Simulation summary

crystal	space group	method	cell volume per atom [Å³ per atom]	measured
FeSi	P2₁/c	r2SCAN	10.9	-
TaOs	Cmcm	PBE	16.7	-
rock-salt LaS	Fm3̄m	r2SCAN	25.5	volume 24.24 Å³/atom (diffraction)
Sr₂CrMoO₅	I4mm	r2SCAN	13.3	-
CuO	P6₂22	r2SCAN	9.8	CuO (C2/c): volume 10.13 Å³/atom (diffraction)
O₂H₅I	Cm	r²SCAN+rVV10	12.8	-
KLaF₄	R3̄m	vdW-DF3-opt2	17.7	-
Ta₃Mn₃SiB₂	P6̄2m	r2SCAN	11.7	-
CsNbW₂Se₆	P6̄2m	r²SCAN+rVV10	27.2	-
ordered Cs₀.₇₅Na₀.₂₅Au	P4/mmm	r2SCAN	34.1	-
Cs2KAuO2	P42/mnm	r²SCAN+rVV10	26.2	-
AlZrF7	Imma	PBE	16.0	-
AlSeI	Pca2₁	HSE06+D3	31.2	-
V₂O₅	Fdd2	r²SCAN+U	18.1	V2O5 (Pmmn): volume 12.80 Å³/atom (292 K, diffraction)
CsMoCl₄	Cmcm	r²SCAN+U	33.1	-
P₄S₆I₂	P1	r²SCAN+D4	30.6	-
LiBe₂(BO₃)F₂	C2	r2SCAN	10.0	-
MgCd₂WO₆	C2/m	HSEsol	11.2	-
LaH3	Fm-3m	r²SCAN+rVV10	10.7	-
Gd₂CI₂	P3̄m1	r²SCAN+rVV10	27.7	-
MnRu₂O₄	I4₁md	r²SCAN+U	11.2	-
alpha-NaOH	Cmcm	r²SCAN+rVV10	10.2	NaOH (P21/m): volume 10.98 Å³/atom (diffraction)
ordered Rb₀.₇₅K₁.₂₅Be₂O₃	R3	r²SCAN+rVV10	13.4	-
CrMnOsAl	F-43m	r2SCAN	13.7	-